Calculations on orthorhombic Be(BF4)F in No. 19 with DD-r2SCANH yield an offset of the lowest direct gap above the band gap computed with DD-r²SCANH of 0.08 eV.

Calculations on tetragonal ZrCoPH in No. 129 with r2SCAN yield a magnetic moment of 0.0 μ_B/atom.

Calculations on monoclinic CrVSiO5 in No. 15 with r2SCAN+U yield a density of 3.98 g/cc and a decomposition energy (negative if stable) of 1 meV per atom.

With r2SCAN, we obtain for monoclinic Cs4BiBr3 in No. 12 an optical dielectric constant of 4.03.

Calculations on triclinic FeHfF6 in No. 2 with r2SCAN yield a density of 4.79 g/cc, a decomposition energy (negative if stable) of 19 meV per atom and a cohesion energy of 5.45 eV per atom.

With HSE06, we obtain for hexagonal PbThF6 in No. 190 a theoretical min. direct gap of 6.32 eV.

With r2SCAN, we obtain for rhombohedral RbAgF6 in No. 148 a magnetic moment of 0.0 μ_B/atom.

Calculations on LuMnFeO4 in R3m with r2SCAN+U+rVV10 yield a magnetic moment of 0.0 μ_B/atom.

Calculations on monoclinic BiMoI4Br2 in No. 5 with r2SCAN+rVV10 yield a magnetic energy difference ΔE = E_other − EFM (lowest-energy other order) of -11 meV per magnetic atom.

With r2SCAN, we obtain for triclinic Rb2CuP3S9 in No. 1 a density of 2.41 g/cc, a decomposition energy (negative if stable) of 34 meV per atom and a cohesion energy of 3.44 eV per atom.

Calculations on monoclinic N3S4Br in No. 11 with an optimally tuned hybrid with spin-orbit coupling yield a theoretical band gap Eg of 3.4 eV.

Calculations on orthorhombic CuGeF7 in No. 74 with r2SCAN yield a largest site-resolved magnetic moment of 1.19 μB, a magnetic polarization J of 0.00 T and a magnetic energy difference ΔE = E_other − EFM (lowest-energy other order) of -52 meV per magnetic atom.

Calculations on tetragonal Nb2RuB2 in No. 127 with r2SCAN yield a density of 8.64 g/cc, a decomposition energy (negative if stable) of 44 meV per atom, a cohesion energy of 6.99 eV per atom and a density of states at the Fermi level of 0.48 per eV per atom.

Calculations on CsTl2PbCl5 in Cc (no spin) with PBE yield a formation enthalpy of -1.3 eV per atom.

Calculations on triclinic Ra2Bi4O7I2 in No. 1 with r2SCAN+rVV10 yield a formation enthalpy of -1.7 eV per atom.

With a test of r2SCAN+U's magnetic order (no splitting calculated), we obtain for orthorhombic MnScO3 in No. 62 a HSE06 mean altermagnetic band splitting of 0.000 eV.

Experiment gives FeF2 (P42/mnm) a volume of 12.17 Å³/atom (diffraction). With HSE06, we obtain for FeF2 in C2/m a volume of 13 Å³/atom.

With r2SCAN+U, we obtain for tetragonal Sr2Fe3O4Cl2 in No. 139 a density of 3.89 g/cc and a decomposition energy (negative if stable) of 84 meV per atom.

Calculations on trigonal TmMg8 in No. 162 with r2SCAN (remark: 4f moments left out) yield a magnetic moment of 0.0 μ_B/atom.

With r2SCAN, we obtain for orthorhombic UWB4 in No. 65 a largest site-resolved magnetic moment of 1.58 μB, a magnetic polarization J of 0.00 T, an absolute DOS spin polarization at EF of 0.0 % and a magnetic energy difference ΔE = E_other − EFM (lowest-energy other order) of -24.7 meV per magnetic atom.

With r2SCANh, we obtain for 3R-copper aluminum oxide a theoretical band gap Eg of 3.2 eV.

Calculations on BaBeSi2O6 in P21 with G₀W₀@r2SCAN, before the exciton yield a theoretical G₀W₀ quasiparticle gap (excitonic effects neglected) of 8.50 eV.

Experimentally, LiOH (P4/nmm) has a density of 1.46 g/cm³ (293 K) and a cohesive energy of 1111.1 kJ/mol (298 K). Calculations on orthorhombic lithium hydroxide in No. 44 with r2SCAN+rVV10 yield a density of 1.88 g/cc and a cohesion energy of 3.83 eV per atom.

With r2SCAN, we obtain for tetragonal Mn3Fe4Pt6Al7 in No. 99 a density of 10.53 g/cc, a decomposition energy (negative if stable) of 130 meV per atom, a cohesion energy of 5.00 eV per atom and a density of states at the Fermi level of 0.22 per eV per atom.

Calculations on cubic VWMn2 in No. 225 with PBE yield a formation enthalpy of -0.1 eV per atom.

Calculations on tetragonal Cs3PdH5 in No. 127 with r2SCAN yield a density of 4.04 g/cc, a decomposition energy (negative if stable) of -2 meV per atom and a cohesion energy of 2.31 eV per atom.

With r2SCAN, we obtain for ZrMo2Be2 in P4/mbm a magnetic moment of 0.0 μ_B/atom.

With r2SCAN+rVV10, we obtain for Rb2AgInCl6 double perovskite (gap: HSE06, wavelength: 589, thickness: 500) a theoretical Kane parameter Ep for the transition across the lowest direct bandgap of 0.00 eV.

With r2SCAN, we obtain for Ba2BC2N2(CN) in P21/m a formation enthalpy of -0.5 eV per atom.

Calculations on orthorhombic Ca2FeO4 in No. 64 with r2SCAN (remark: the magnetic order is undecided) yield a magnetic moment of 0.5 μ_B/atom.

Calculations on cubic sodium hydroxide in No. 198 with r2SCAN yield a magnetic moment of 0.0 μ_B/atom.

As measured, Rb2NaYF6 (Fm-3m) has a volume of 17.59 Å³/atom (diffraction). Calculations on tetragonal Rb2NaYF6 in No. 87 with r2SCAN+rVV10 yield a volume of 17 Å³/atom.